DFT results

## BiTe [F-43m]
DFT-LDA results
D(E) averaged from about 0.2 eV below to about 0.2 eV above E_F: 0.824 states/eV per atom
mean magnitude of the group velocity on the Fermi surface: 6.288 10⁵ m/s

## InCuNiSn [F-43m]
DFT (PBE) results
D(E) averaged from about 0.2 eV below to about 0.2 eV above E_F: 0.500 states/eV per atom
mean magnitude of the group velocity on the Fermi surface: 7.152 10⁵ m/s

## AgNi2Al [F-43m]
DFT-LDA results
D(E) averaged from about 0.2 eV below to about 0.2 eV above E_F: 0.559 states/eV per atom
mean magnitude of the group velocity on the Fermi surface: 5.769 10⁵ m/s

## WMoN [I4_1md, no. 109], +1% uniaxial strain along [110]
LAK results
D(E) averaged from about 0.2 eV below to about 0.2 eV above E_F: 0.552 states/eV per atom

## FeNi [Pm-3m]
DFT (PBEsol) results
D(E) averaged from about 0.2 eV below to about 0.2 eV above E_F: 1.571 states/eV per atom
mean magnitude of the group velocity on the Fermi surface: 2.416 10⁵ m/s
spin polarization around the Fermi energy: -81.54 %
largest local spin magnetic moment μ_spin: 2.691 Bohr magnetons
observed: FeNi (alloy, Fm-3m): ordered moment = 2.6 μB (for Fe, neutron diffuse scattering)

## TiReS4, 2D sheet, +1.5% biaxial strain in its plane
DFT (PBEsol) results
D(E) averaged from about 0.2 eV below to about 0.2 eV above E_F: 0.291 states/eV per atom
total energy per atom referenced to zero strain: 5.435 meV atom⁻¹
average in-plane stress (tensile positive): 2.096 N/m

## titanium [P6/mmm, no. 191]
DFT (PBE) results
remark: doubtful: the average over energy may be far from the value at the Fermi level itself, and can even change the other way
D(E) averaged from about 0.2 eV below to about 0.2 eV above E_F: 0.977 states/eV per atom

## VNbN2 [P6_3/mmc, no. 194]
r2SCAN meta-GGA results
D(E) averaged from about 0.2 eV below to about 0.2 eV above E_F: 0.289 states/eV per atom

## ordered TiSi0.5Ge1.5 [C2, no. 5]
WC results
D(E) averaged from about 0.2 eV below to about 0.2 eV above E_F: 0.367 states/eV per atom

## iron monoselenide [Fm-3m, no. 225], at 3 GPa
DFT (PBE) results
D(E) averaged from about 0.2 eV below to about 0.2 eV above E_F: 1.724 states/eV per atom
mean magnitude of the group velocity on the Fermi surface: 2.668 10⁵ m/s
spin polarization around the Fermi energy: -71.90 %
largest local spin magnetic moment μ_spin: 2.622 Bohr magnetons

## TiTaAl4 [Amm2, no. 38], -3% uniaxial strain along [010], other dimensions held
r2SCAN meta-GGA results
D(E) averaged from about 0.2 eV below to about 0.2 eV above E_F: 0.378 states/eV per atom

## tungsten(IV) oxide [P4_2/mnm, no. 136], on the lattice of GeO2
DFT (PBE) results
D(E) averaged from about 0.2 eV below to about 0.2 eV above E_F: 0.537 states/eV per atom

## TiNbRu2 [P4/mmm, no. 123]
DFT (PBEsol) results
D(E) averaged from about 0.2 eV below to about 0.2 eV above E_F: 0.753 states/eV per atom
mean magnitude of the group velocity on the Fermi surface: 3.534 10⁵ m/s

## Sc5N4P [R-3m, no. 166]
DFT (PBE) results
D(E) averaged from about 0.2 eV below to about 0.2 eV above E_F: 0.170 states/eV per atom
isotropic shear modulus μ (Hill approximation): 110.9 GPa
Young's modulus (Voigt–Reuss–Hill average): 273.0 GPa
C11: 307.9 GPa
C12: 104.7 GPa
C13: 93.39 GPa

## SbTaBi2Br2 [P-6m2]
DFT-LDA results
D(E) averaged from about 0.2 eV below to about 0.2 eV above E_F: 0.486 states/eV per atom

## Ca2MgPdHg [Imm2]
DFT (PBE) results
D(E) averaged from about 0.2 eV below to about 0.2 eV above E_F: 0.574 states/eV per atom

## ScNbSi2 [Amm2, no. 38]
PBE+D2 results
D(E) averaged from about 0.2 eV below to about 0.2 eV above E_F: 0.708 states/eV per atom
mean magnitude of the group velocity on the Fermi surface: 3.250 10⁵ m/s

## MgHfSc2 [Pmm2, no. 25], at 8 GPa
DFT (PBEsol) results
D(E) averaged from about 0.2 eV below to about 0.2 eV above E_F: 1.261 states/eV per atom

## NdZnSbO [P4/nmm, no. 129], +1.5% biaxial strain in the (001) plane, other dimensions held
DFT-LDA results
D(E) averaged from about 0.2 eV below to about 0.2 eV above E_F: 2.652 states/eV per atom
spin polarization around the Fermi energy: 95.59 %
largest local spin magnetic moment μ_spin: 2.966 Bohr magnetons
total energy per atom referenced to zero strain: 4.204 meV atom⁻¹
average in-plane stress (tensile positive): 2.532 GPa

## Au2CuAl [P-6m2, no. 187], at 4 GPa
rev-vdW-DF2 results
remark: doubtful
D(E) averaged from about 0.2 eV below to about 0.2 eV above E_F: 0.230 states/eV per atom

## Zr4IrCu3 [P4/mmm, no. 123]
r2SCAN meta-GGA results
D(E) averaged from about 0.2 eV below to about 0.2 eV above E_F: 0.955 states/eV per atom

## ordered In2S1.5Te1.5 [C2/m, no. 12], +2% biaxial strain in the (100) plane
rVV10 results
remark: doubtful
D(E) averaged from about 0.2 eV below to about 0.2 eV above E_F: 0.224 states/eV per atom

## Pt3NiSi4 [Pm, no. 6], +2% biaxial strain in the (010) plane, other dimensions held
DFT (PBE) results
D(E) averaged from about 0.2 eV below to about 0.2 eV above E_F: 0.303 states/eV per atom
average in-plane stress (tensile positive): 6.787 GPa

## Ti6InSb [P-6m2, no. 187], at 7.5 GPa
DFT-LDA results
D(E) averaged from about 0.2 eV below to about 0.2 eV above E_F: 1.055 states/eV per atom

## CaMn2SbBi [P3m1], -1.6% uniaxial strain along [11-20]
DFT-LDA results
remark: doubtful
D(E) averaged from about 0.2 eV below to about 0.2 eV above E_F: 0.526 states/eV per atom

## Heusler AuCuZn2 [Fm-3m]
PW91 results
D(E) averaged from about 0.2 eV below to about 0.2 eV above E_F: 0.247 states/eV per atom
mean magnitude of the group velocity on the Fermi surface: 13.60 10⁵ m/s

## ZrPt3Si3Ge [Pm], -1% biaxial strain in the (001) plane
LAK results
D(E) averaged from about 0.2 eV below to about 0.2 eV above E_F: 0.428 states/eV per atom

## zirconium monosulfide [P4/nmm, no. 129]
DFT (PBEsol) results
D(E) averaged from about 0.2 eV below to about 0.2 eV above E_F: 0.589 states/eV per atom
mean magnitude of the group velocity on the Fermi surface: 5.718 10⁵ m/s

## ZrSnTe4, 2D sheet, +2% biaxial strain in its plane
r2SCAN meta-GGA results
remark: doubtful
D(E) averaged from about 0.2 eV below to about 0.2 eV above E_F: 0.296 states/eV per atom

## VReS2Te2 [P-6m2, no. 187], +1.5% biaxial strain in the (0001) plane
r²SCAN+rVV10 results
D(E) averaged from about 0.2 eV below to about 0.2 eV above E_F: 0.597 states/eV per atom

## GaBBi2 [P3m1, no. 156], +0.8% biaxial strain in the (0001) plane
DFT (PBE) results
D(E) averaged from about 0.2 eV below to about 0.2 eV above E_F: 0.229 states/eV per atom
average in-plane stress (tensile positive): 0.734 GPa

## zinc germanium dinitride [P-6m2, no. 187]
r²SCAN+D3(BJ)-ATM results
D(E) averaged from about 0.2 eV below to about 0.2 eV above E_F: 0.343 states/eV per atom
mean magnitude of the group velocity on the Fermi surface: 3.519 10⁵ m/s